Computed values

| formula | space group | measured | method | remark | ΔHf [eV atom⁻¹] |
|---|---|---|---|---|---|
| FeCo2Ga | P4/mmm | FeCo2Ga (Fm-3m): formation enthalpy = -103.2 kJ/mol (powder, 298 K, high-temperature direct synthesis calorimetry) | DFT-LDA | - | -0.18 |
| TaAl2O4 (tantalum aluminum oxide) | Imma, #74 | - | SevenNet-0 (machine-learned potential) | - | -2.33 |
| Ba2HfBiO6 (barium hafnium bismuth oxide) | P-1, #2 | - | DFT (r2SCAN) | - | -2.83 |
| intermetallic MoRhCoCu | F-43m, #216 | - | DFT (PBEsol) | not the ground state | 0.10 |